Simulation summary

GGA-PBEsol predicts that LaNiO3 in R-3c, rhombohedral (+2.4% [1-100] uniaxial strain) has a calculated band gap of 0.00 eV. In the lab, unstrained LaNiO3 (R-3c) shows a band gap of 0 eV (a metal, no gap).